First-principles data

[DFT (PBE)] WMoS4, isolated sheet, -0.5% in-plane biaxial strain: hole mass (harmonic mean over directions) = 0.493 m_e, energy relative to the unstrained cell = 0.914 meV/atom, mean in-plane stress, positive in tension = -0.865 N/m
[optB88-vdW] In2GaAl2Sb5 (space group Cm), -1.5% biaxial strain in the (001) plane: calculated smallest direct gap = 0.260 eV
[DFT (PBEsol)] fcc platinum: longitudinal speed of sound in a polycrystal = 4.200 km/s, transverse speed of sound in a polycrystal = 1.774 km/s, elastic Debye temperature = 242.1 K; vs measured: longitudinal speed of sound = 3.96 km/s (298 K), transverse speed of sound = 1730 m/s, or 1.73 km/s (293 K), Debye temperature = 240 K (calorimetric, low-temperature limit)
[PBE+D3(BJ)] HfPtS4 (space group P2/m), +1% uniaxial strain along [100]: longest distance from Pt to its first shell of neighbours = 2.439 Å, mean transverse strain = -0.114 %
[DFT (PBE)] BaPbAsBr (space group Pmm2): formation energy = -0.87 eV/atom
[AM05] HfSnTe4 (space group Imma, no. 74): density of states within about 0.4 eV of the Fermi level = 0.532 states/eV per atom
[DFT (PBEsol)] Li2ZnTiH8 (space group P-1, no. 2): lattice constant a = 5.303 Å, lattice constant b = 5.722 Å, lattice constant c = 7.240 Å, density = 2.287 g/cm³, mean distance to the nearest neighbour = 1.751 Å, shortest distance from H to its first shell of neighbours = 1.579 Å
[DFT (PBE)] wurtzite magnesium telluride (space group P63mc, no. 186), under biaxial strain of +0.75% in the (0001) plane: strain normal to the (0001) plane = -0.612 %